First-principles data

Crystal & Space group & Functional & Result & experiment \\
\hline
zinc-blende GaN & F-43m & DFT-PBEsol & highest phonon frequency at q = 0 for the cell used in the calculation 667.7 1/cm; νH 0.262; longitudinal wave speed cL in a polycrystal 7.342 km s⁻¹; isotropic aggregate VS 4.170 km s⁻¹; elastic Debye temperature θD 613.9 K & GaN (P63mc): Poisson's ratio = 0.183 (298 K), transverse speed of sound = 4.44 km/s (from the single-crystal elastic constants); GaN (wurtzite, P63mc): longitudinal speed of sound = 8 km/s, Debye temperature = 600 K \\
gold (Au) & - & DFT (LDA) & highest phonon frequency at q = 0 for the cell used in the calculation 155.4 1/cm; νH 0.437; longitudinal wave speed cL in a polycrystal 3.407 km s⁻¹; isotropic aggregate VS 1.141 km s⁻¹; elastic Debye temperature θD 151.2 K & Poisson's ratio = 0.42 (fcc), longitudinal speed of sound = 3240 m/s (293 K, hard drawn), transverse speed of sound = 1.2 km/s (polycrystal, 295 K), Debye temperature = 175 K (resistivity, electrical conductivity) \\
Mg2AgPdSb2 & P-4m2 & DFT-PBEsol & highest phonon frequency at q = 0 for the cell used in the calculation 228.9 1/cm; mixing enthalpy with respect to F-43m MgPdSb and F-43m MgAgSb -14.47 meV per atom & - \\
PbS & F-43m & DFT-PBEsol & highest phonon frequency at q = 0 for the cell used in the calculation 177.9 1/cm; energy relative to the rock-salt phase 263.5 meV per atom & - \\
GaBAs2 & P-4m2 & DFT-PBEsol & highest phonon frequency at q = 0 for the cell used in the calculation 606.1 1/cm & - \\
Hf3SnO8 & Immm & PET-OMAD-S (machine-learned potential) & highest phonon frequency at q = 0 for the cell used in the calculation 764.7 1/cm; mixing enthalpy with respect to P42/mnm SnO2 and P42/mnm HfO2 14.32 meV per atom & - \\
Ba4Cl5F3 & P-43m & DFT (LDA) & highest phonon frequency at q = 0 for the cell used in the calculation 230.5 1/cm & - \\
CuAg3O2 & R-3m & DFT-PBEsol & highest phonon frequency at q = 0 for the cell used in the calculation 661.1 1/cm; mixing enthalpy with respect to Pn-3m Cu2O and Pn-3m Ag2O -18.62 meV per atom & - \\
potassium (K) & Im-3m & DFT-PBEsol & highest phonon frequency at q = 0 for the cell used in the calculation 73.15 1/cm; νH 0.347 & Poisson's ratio = 0.35 (bcc) \\
fluorite-type niobium dihydride & - & DFT-PBEsol & highest phonon frequency at q = 0 for the cell used in the calculation 1377 1/cm; νH 0.311; longitudinal wave speed cL in a polycrystal 6.659 km s⁻¹; isotropic aggregate VS 3.486 km s⁻¹; elastic Debye temperature θD 588.6 K & - \\
rock-salt hafnium carbide & - & DFT-PBEsol & highest phonon frequency at q = 0 for the cell used in the calculation 585.2 1/cm; νH 0.202; longitudinal wave speed cL in a polycrystal 6.269 km s⁻¹; isotropic aggregate VS 3.830 km s⁻¹; elastic Debye temperature θD 546.9 K & Poisson's ratio = 0.18 (cubic), Debye temperature = 549 K (NaCl type, calorimetric) \\